Within rev-vdW-DF2, Bi_Mo in TaMoSe2Te2 (P3m1) (sublattice concentration 1/4) is found to have a lattice parameter a of 3.575 Å, a c-axis lattice parameter of 13.40 Å, an average distance from the impurity site to the 6 nearest atoms of 2.950 Å and a ΔV/V (per-atom volumes) of 4.120 %.
Within PBEsol, Sn substituting for Si in tetragonal WSi2 (I4/mmm) (under +2% of biaxial strain in the (001) plane, 25% Sn) is found to have a lattice parameter a of 3.266 Å, a c-axis lattice parameter of 8.261 Å, an average distance from the impurity site to the 10 nearest atoms of 2.726 Å and a ΔV/V (per-atom volumes) of 6.312 %.
MgCuO3 (magnesium copper oxide) (R-3) was studied in r2SCAN, where its lattice parameter a equals 4.985 Å and its c-axis lattice parameter equals 13.54 Å.
Within PBEsol, N_C (next to 6 Zr) in Hf2Zr2WC5 (hafnium zirconium tungsten carbide) (R-3m) (with 20% nitrogen) is found to have a lattice parameter a of 3.222 Å, a c-axis lattice parameter of 39.28 Å, an average distance from the impurity site to the 6 nearest atoms of 2.301 Å and a ΔV/V (per-atom volumes) of -1.444 %.
Mg_Mn (site 1 of 2) in Ta-Mn compound TaMn2 (P63/mmc) (sublattice concentration 1/24) was studied in PBEsol, where its lattice parameter a equals 4.760 Å, its c-axis lattice parameter equals 7.858 Å, its average distance from the impurity site to the 6 nearest atoms equals 2.497 Å and its ΔV/V (per-atom volumes) equals 1.414 %.
Within PBE, P_S in CuCo2S4 (copper cobalt sulfide) (Fd-3m) (with 6.25% phosphorus) is found to have a lattice parameter a of 9.468 Å, an average distance from the impurity site to the 4 nearest atoms of 2.247 Å and a ΔV/V (per-atom volumes) of -0.165 %.
Within PBE, Rb_Cs in CsOs2O6 (cesium osmium oxide) (I41/amd) (sublattice concentration 1/4) is found to have a lattice parameter a of 7.254 Å, a c-axis lattice parameter of 10.27 Å, an average distance from the impurity site to the 6 nearest atoms of 3.161 Å and a ΔV/V (per-atom volumes) of -0.466 %.
Mg_Al in InAlPAs (P3m1) (sublattice concentration 1/9) was studied in PBEsol, where its lattice parameter a equals 4.061 Å, its c-axis lattice parameter equals 6.772 Å, its average distance from the impurity site to the 4 nearest atoms equals 2.556 Å and its ΔV/V (per-atom volumes) equals 0.540 %.
SrHfTa2O8 (strontium hafnium tantalum oxide) (Cm) was studied in PBEsol, where its lattice parameter a equals 15.08 Å, its b equals 3.865 Å, its c-axis lattice parameter equals 5.594 Å, its crystallographic density Dx equals 7.753 g cm⁻³, its mean nearest-neighbor separation equals 1.979 Å and its conventional unit-cell parameter β equals 96.64 degrees.
Within PBE, the Ni-Fe compound NiFe (C2/m) is found to have a lattice parameter a of 8.333 Å, a b of 2.523 Å, a c-axis lattice parameter of 4.389 Å, a crystallographic density Dx of 8.375 g cm⁻³, a mean nearest-neighbor separation of 2.461 Å and a conventional unit-cell parameter β of 100.1 degrees. In experiments on NiFe (tetrataenite, P4/mmm), the density is 8.275 g/cm³ (calculated from cell).
Within PBE, Mg2GaAl3O8 (C2/m) is found to have a lattice parameter a of 10.00 Å, a b of 5.757 Å and a c-axis lattice parameter of 5.842 Å.
Bi3Sb (bismuth antimonide) (Cm) was studied in PBE, where its lattice parameter a equals 8.407 Å, its b equals 4.529 Å, its c-axis lattice parameter equals 7.849 Å, its crystallographic density Dx equals 8.741 g cm⁻³, its mean nearest-neighbor separation equals 3.047 Å and its conventional unit-cell parameter β equals 107.8 degrees.
Nb2CN (P-3m1) was studied in PBEsol, where its lattice parameter a equals 3.010 Å, its c-axis lattice parameter equals 5.420 Å, its crystallographic density Dx equals 8.272 g cm⁻³, its mean nearest-neighbor separation equals 2.196 Å and its shortest interatomic contact equals 2.188 Å.
Within r2SCAN+D3(BJ), W2S3Se (P3m1) is found to have a lattice parameter a of 3.200 Å and a c-axis lattice parameter of 25.12 Å.
Mg_In in Heusler LuAu2In (sublattice concentration 1/8) was studied in PBE, where its lattice parameter a equals 6.924 Å, its average distance from the impurity site to the 8 nearest atoms equals 2.891 Å and its ΔV/V (per-atom volumes) equals -0.323 %.
Within PBE, Ga4AsSb3 (Amm2) is found to have a lattice parameter a of 4.319 Å, a b of 8.636 Å and a c-axis lattice parameter of 12.20 Å.
Ga4TeSe2S (P2/m) was studied in PBE+D3(BJ), where its lattice parameter a equals 6.580 Å, its b equals 3.822 Å, its c-axis lattice parameter equals 16.07 Å, its crystallographic density Dx equals 4.903 g cm⁻³, its mean nearest-neighbor separation equals 2.460 Å and its conventional unit-cell parameter β equals 90.70 degrees.
ZrTiSi2 (zirconium titanium silicide) (Pmc21) was studied in PBE, where its lattice parameter a equals 3.729 Å, its b equals 5.180 Å, its c-axis lattice parameter equals 6.810 Å, its crystallographic density Dx equals 4.930 g cm⁻³, its mean nearest-neighbor separation equals 2.550 Å and its shortest interatomic contact equals 2.439 Å.
Within PBE, HfZr (P-6m2) is found to have a lattice parameter a of 3.216 Å, a c-axis lattice parameter of 5.124 Å, a crystallographic density Dx of 9.755 g cm⁻³, a mean nearest-neighbor separation of 3.164 Å and a shortest interatomic contact of 3.164 Å.
Within PBE+D3(BJ), IrTe2 (iridium telluride) (P-3m1) is found to have a lattice parameter a of 3.929 Å and a c-axis lattice parameter of 5.263 Å. Measurements on it find a = 3.94, c = 5.406 Å (single crystal, 300 K, single-crystal X-ray diffraction).
Hg_Al (site 2 of 2) in Ga2AlAs3 (gallium aluminum arsenide) (P3m1) (sublattice concentration 1/6) was studied in PBEsol, where its lattice parameter a equals 4.038 Å, its c-axis lattice parameter equals 19.74 Å, its average distance from the impurity site to the 4 nearest atoms equals 2.587 Å and its ΔV/V (per-atom volumes) equals 0.981 %.
Ga_Zn in Mg3Zn2O5 (magnesium zinc oxide) (R-3m) (sublattice concentration 1/8) was studied in PBEsol, where its lattice parameter a equals 3.008 Å, its c-axis lattice parameter equals 36.82 Å, its average distance from the impurity site to the 6 nearest atoms equals 2.070 Å and its ΔV/V (per-atom volumes) equals 1.228 %.
rock-salt GdSb was studied in LDA, where its lattice parameter a equals 6.119 Å, its crystallographic density Dx equals 8.087 g cm⁻³, its mean nearest-neighbor separation equals 3.060 Å and its shortest interatomic contact equals 3.060 Å. In experiments on GdSb (Fm-3m), a = 6.219 Å (rocksalt).
C substituting for N (next to 2 Al, 1 In and 3 Sc) in Sc3In2AlN6 (C2/m) (8.33% C) was studied in LDA, where its lattice parameter a equals 16.43 Å, its b equals 3.178 Å, its c-axis lattice parameter equals 5.350 Å, its average distance from the impurity site to the 6 nearest atoms equals 2.222 Å and its ΔV/V (per-atom volumes) equals 0.921 %.
Within r2SCAN, La_Mg in MgZn2O3 (magnesium zinc oxide) (Pmm2) (sublattice concentration 1/8) is found to have a lattice parameter a of 3.280 Å, a b of 9.807 Å, a c-axis lattice parameter of 4.544 Å, an average distance from the impurity site to the 4 nearest atoms of 2.267 Å and a ΔV/V (per-atom volumes) of 3.234 %.
wurtzite CdSe (P63mc) was studied in PBE, where its lattice parameter a equals 4.374 Å and its c-axis lattice parameter equals 7.141 Å. In experiments on it, a = 4.299, c = 7.015 Å (300 K).
InGaPSb (P3m1) was studied in PBE, where its lattice parameter a equals 4.284 Å and its c-axis lattice parameter equals 14.21 Å.
Ge3SiO8 (Cmmm) was studied in PBEsol, where its lattice parameter a equals 6.182 Å, its b equals 6.198 Å and its c-axis lattice parameter equals 5.692 Å.
Within PBE, the Hf-Rh compound HfRh3 (Pm-3m) is found to have a lattice parameter a of 3.946 Å, a crystallographic density Dx of 13.17 g cm⁻³, a mean nearest-neighbor separation of 2.790 Å and a shortest interatomic contact of 2.790 Å. In experiments on HfRh3 (Pm-3m), a = 3.916 Å (Cu3Au type).
K3P (potassium phosphide) (P63/mmc) was studied in PBE, where its lattice parameter a equals 5.736 Å, its c-axis lattice parameter equals 10.14 Å, its crystallographic density Dx equals 1.705 g cm⁻³, its mean nearest-neighbor separation equals 3.320 Å and its shortest interatomic contact equals 3.312 Å. Experiment gives it a = 5.691, c = 10.05 Å (powder, X-ray diffraction).
Within PBE, the Ag-Ga compound AgGa2 (P4/mmm) is found to have a lattice parameter a of 3.019 Å and a c-axis lattice parameter of 6.214 Å.
Within PBE, Si_Ga in GaFeO3 (gallium iron oxide) (R32) (sublattice concentration 1/8) (remark: not the ground state) is found to have a lattice parameter a of 5.071 Å, a c-axis lattice parameter of 13.61 Å, an average distance from the impurity site to the 6 nearest atoms of 1.840 Å and a ΔV/V (per-atom volumes) of -2.459 %.